{"compound": "CoCu3Al3", "space_group": "R3m", "method": "DFT (PBEsol)", "volume [Å³ per atom]": 12.6}
{"compound": "GeSnN2", "space_group": "R-3m", "method": "SevenNet-l3i5 (machine-learned potential)", "bulk modulus [GPa]": 213}
{"compound": "LiTlSnSb2", "space_group": "P-4m2", "method": "DFT (PBE)", "volume [Å³ per atom]": 35.7}
{"compound": "Ba2PrNiSe5", "space_group": "Cmc2_1", "method": "DFT (PBE)", "energy of formation [eV per atom]": -1.72}
{"compound": "TiSiO4", "space_group": "C2", "system": "+3% uniaxial strain along [001]", "method": "revPBE", "volume [Å³ per atom]": 19.0}
{"compound": "2H-ZnS", "method": "MACE-MPA-0+D3(BJ) (machine-learned potential)", "elastic constant C44 [GPa]": 24.67, "Poisson's ratio (Hill average)": 0.327, "longitudinal speed of sound in a polycrystal [km/s]": 5.340, "transverse speed of sound in a polycrystal [km/s]": 2.709, "elastic Debye temperature [K]": 335.6, "experiment": "C44 = 28.6 GPa, Poisson's ratio = 0.31 (single crystal); ZnS (phase not stated): Debye temperature = 339 K; ZnS (sphalerite, F-43m): longitudinal speed of sound = 5.38 km/s (isotropic polycrystal average), transverse speed of sound = 2.56 km/s (mean value for mineral)"}
{"compound": "Co3Pd3In2Bi2", "space_group": "Pmm2", "system": "-1% biaxial strain in the (010) plane", "method": "DFT (PBEsol)", "longest distance from Co to its first shell of neighbours [Å]": 2.898, "strain normal to the (010) plane [%]": 0.585}
{"compound": "ZrSi4C5", "space_group": "R3m", "method": "DFT (PBE)", "energy of formation [eV per atom]": -0.12}
{"compound": "Ge2Ga2Te5", "space_group": "P-3m1", "system": "+2% biaxial strain in the (0001) plane, other dimensions held", "method": "DFT-LDA", "remark": "doubtful", "density of states within about 0.2 eV of the Fermi level [states/eV per atom]": 0.373, "energy relative to the unstrained cell [meV/atom]": 7.012}
{"compound": "NiAs-type AlAs", "method": "r2SCAN meta-GGA", "volume [Å³ per atom]": 18.1, "experiment": "AlAs (F-43m): volume = 22.67 Å³/atom (diffraction)"}
{"compound": "SrZrO3", "space_group": "P4mm", "method": "PW91", "remark": "doubtful: it includes the strain energy of another functional's geometry", "energy of formation [eV per atom]": -3.28, "experiment": "SrZrO3 (orthorhombic perovskite, Pnma): formation enthalpy = -1768 kJ/mol (powder, 298.15 K, emf third-law analysis combined with binary oxide data)"}
{"compound": "Hf3ZrN2", "space_group": "Immm", "method": "DFT (PBE)", "energy of formation [eV per atom]": -1.21}
{"compound": "Mn6PtNi5", "space_group": "P2/m", "system": "-3.6% biaxial strain in the (010) plane, other dimensions held", "method": "DFT (PBE)", "mean distance to the nearest neighbour [Å]": 2.466, "shortest distance from Pt to its first shell of neighbours [Å]": 2.581, "longest distance from Pt to its first shell of neighbours [Å]": 2.928}
{"compound": "YAl3N4", "space_group": "Cmmm", "system": "+3% biaxial strain in the (001) plane", "method": "MACE-MPA-0+D3(BJ) (machine-learned potential)", "energy relative to the unstrained cell [meV/atom]": 27.42, "mean in-plane stress, positive in tension [GPa]": 14.00}
{"compound": "RuNiAl2", "space_group": "Cmmm", "system": "+3% uniaxial strain along [100]", "method": "DFT (PBEsol)", "longest distance from Ni to its first shell of neighbours [Å]": 2.995, "mean transverse strain [%]": -0.807}
{"compound": "GaB12C2", "space_group": "R-3m", "method": "DFT (PBEsol)", "density of states within about 0.4 eV of the Fermi level [states/eV per atom]": 0.126}
{"compound": "GaIn3O6", "space_group": "Cm", "system": "+0.8% biaxial strain in the (001) plane", "method": "DFT (PBE)", "theoretical band gap [eV]": 0.95}
{"compound": "PCl3", "space_group": "R-3", "system": "at 1 GPa", "method": "rSCAN", "hole mass (harmonic mean over directions) [m_e]": 1.583}
{"compound": "ZnCo", "space_group": "Pm-3m", "method": "PET-OMat-S (machine-learned potential)", "shear modulus (Hill average) [GPa]": 55.55, "Young's modulus (Hill average) [GPa]": 148.6, "elastic constant C11 [GPa]": 171.5, "elastic constant C12 [GPa]": 142.4, "elastic constant C44 [GPa]": 123.9, "Poisson's ratio (Hill average)": 0.337}
{"compound": "Sc5AlIn2N8", "space_group": "P2", "method": "DFT (PBEsol)", "volume [Å³ per atom]": 11.2}
{"compound": "W2Mo2S3Se5", "space_group": "Cm", "system": "+2% biaxial strain in the (100) plane, other dimensions held", "method": "optB88-vdW", "mean electron mass [electron masses]": 0.56}
{"compound": "NbW3Se8", "space_group": "P-6m2", "system": "+2% biaxial strain in the (0001) plane", "method": "r2SCAN+rVV10", "lowest optical phonon at the zone centre (negative if imaginary) [cm⁻¹]": 14.32}
{"compound": "Pb3ZrTi2O9", "space_group": "P4mm", "system": "+1.5% biaxial strain in the (001) plane", "method": "B3LYP", "theoretical smallest direct gap [eV]": 4.144}
{"compound": "TiNbCSi", "space_group": "R3m", "system": "at 2.5 GPa", "method": "DFT (PBE)", "change in volume [%]": -1.415}
{"compound": "ZrTiN2", "space_group": "P4/mmm", "system": "-0.5% uniaxial strain along [001]", "method": "DFT-LDA", "density of states within about 0.2 eV of the Fermi level [states/eV per atom]": 0.395, "mean Fermi velocity [10⁵ m/s]": 7.651}
{"compound": "SrCd", "space_group": "Pm-3m", "method": "r2SCAN meta-GGA", "volume [Å³ per atom]": 33.0, "experiment": "volume = 32.07 Å³/atom (diffraction)"}
{"compound": "GaAlO3", "space_group": "Pm-3m", "method": "DFT (PBEsol)", "energy of formation [eV per atom]": -1.66}
{"compound": "In4Se3S", "space_group": "P3m1", "method": "DFT-LDA", "remark": "doubtful: it includes the strain energy of another functional's geometry", "energy of formation [eV per atom]": -0.50}
{"compound": "Li8HfO6", "space_group": "R-3", "system": "at 9 GPa", "method": "PW91", "theoretical smallest direct gap [eV]": 5.914}
{"compound": "Ag2AuI3", "space_group": "P-3m1", "method": "PET-OMat-S (machine-learned potential)", "volume [Å³ per atom]": 28.5}
{"compound": "TaNb7N8", "space_group": "P2/m", "method": "LAK", "density of states within about 0.4 eV of the Fermi level [states/eV per atom]": 0.409}
{"compound": "pyrophanite (MnTiO3)", "method": "DFT (PBEsol)", "density [g/cm³]": 4.775, "mean distance to the nearest neighbour [Å]": 1.921, "lattice constant a [Å]": 5.077, "lattice constant c [Å]": 14.09, "mean distance from the Ti site to its 6 nearest neighbours [Å]": 1.985, "experiment": "density = 4.54 g/cm³ (pyrophanite), a = 5.136, c = 14.279 Å (ilmenite, ceramic, 300 K, hexagonal setting, powder XRD)"}